Simulation summary

## zinc-blende GaN (space group F-43m)
DFT (r2SCAN) results
atomic volume: 11.4 Å3/atom
measured: GaN (P63mc): volume = 11.52 Å³/atom (diffraction)

## Ge1 Si1 Ti1 (space group P2/c, No. 13)
DFT (PBEsol) results
atomic volume: 14.6 Å3/atom

## CaFe2PAs (space group I4mm)
MACE-MPA-0 (machine-learned potential) results
atomic volume: 15.4 Å3/atom

## Pd1 Pt1 Te4 (space group P21/c, No. 14)
DFT (r2SCAN) results
atomic volume: 24.7 Å3/atom

## Cd2 Cl6 Mg1 (space group P-31m, No. 162)
SevenNet-0+D3(BJ) (machine-learned potential) results
atomic volume: 24.7 Å3/atom

## Cd1 Se6 Zn5 (space group P3m1, No. 156)
r2SCAN+D4 results
atomic volume: 23.4 Å3/atom

## ordered Sb2Se1.5Te1.5 (space group C2/m, No. 12)
DFT (PBE) results
atomic volume: 31.9 Å3/atom

## ordered Ga0.6Al0.4Sb (space group Cm, No. 8)
DFT (PBEsol) results
atomic volume: 28.8 Å3/atom

## O3 Pb1 Sr1 (space group Cmcm, No. 63)
MACE-MPA-0 (machine-learned potential) results
atomic volume: 15.0 Å3/atom
measured: O3 Pb1 Sr1 (Pnma): volume = 14.54 Å³/atom (diffraction)

## SiGe5N8 (space group I-4)
DFT (PBEsol) results
atomic volume: 11.0 Å3/atom

## matlockite PbFCl
DFT (PBEsol) results
atomic volume: 19.8 Å3/atom
measured: volume = 20.32 Å³/atom (diffraction)

## Al2 O6 Sc1 Y1 (space group R3, No. 146)
AM05 results
atomic volume: 10.6 Å3/atom

## Al6 As2 P1 Sb3 (space group Cm, No. 8)
MACE-MPA-0 (machine-learned potential) results
atomic volume: 25.8 Å3/atom

## tetragonal perovskite CsAgF3
SCAN results
atomic volume: 17.3 Å3/atom
measured: volume = 17.94 Å³/atom (diffraction)

## Se1 Te1 W1 (space group C2/m, No. 12)
PET-MAD-S 1.6+D3(BJ) (machine-learned potential) results
atomic volume: 23.2 Å3/atom

## ordered InSe0.5S0.5 (space group P-6m2, No. 187)
DFT (LDA) results
atomic volume: 26.8 Å3/atom